Simulation summary

Crystal & Symmetry & Case & Theory & Remark & Magnetic moment per atom [Bohr magnetons per atom] & measured \\
\hline
L12 Ni₃Pt & Pm3̄m & +0.75% biaxial strain in the (001) plane & DFT-PBE & - & 0.62 & unstrained Ni3Pt (Cu3Au type, Pm-3m): saturation moment per atom 0.415 μB (0 K, ordered state) \\
monoclinic RhCo₂ & C2/m & -3% uniaxial strain along [010] & rSCAN & - & 1.52 & - \\
LaBi2FeO6 & R3 & - & LDA+U & - & 0.50 & - \\
CuAl2-type chromium diantimonide & - & spins alternating (110) planes & MS2 & - & 0.00 & CrSb2 (I4/mcm): saturation moment per atom 0.4 μB (saturation moment) \\
YVO3 & Pnma & started as Pnma & DFT-PBEsol & - & 0.40 & - \\
cubic mercury thiochromite & Fd3̄m & -2% uniaxial strain along [110] & DFT-PBEsol & doubtful: the k-mesh, or the interpolation on it, may be too coarse & 0.85 & unstrained HgCr2S4 (spinel, Fd-3m): saturation moment per atom 0.78 μB (in a saturating field, metamagnetic, spiral order in zero field) \\
rhombohedral cobalt monoaluminide & R3̄m & +1% biaxial strain in the (0001) plane & DFT-PBE & - & 0.68 & - \\
orthorhombic HfVO₄ & Cmmm & +3% biaxial strain in the (001) plane, other dimensions held & DFT-PBEsol & - & 0.17 & - \\
CoNiSn2 & Pmm2 & - & rVV10 & - & 0.10 & - \\
orthorhombic EuMnIn₄ & Pmma & - & PBE+U & - & 0.72 & - \\
orthorhombic NbMoO₅ & Amm2 & - & RPBE & - & 0.10 & - \\
orthorhombic NaMnAsO₄ & Pnma & - & DFT-r2SCAN & - & 0.00 & - \\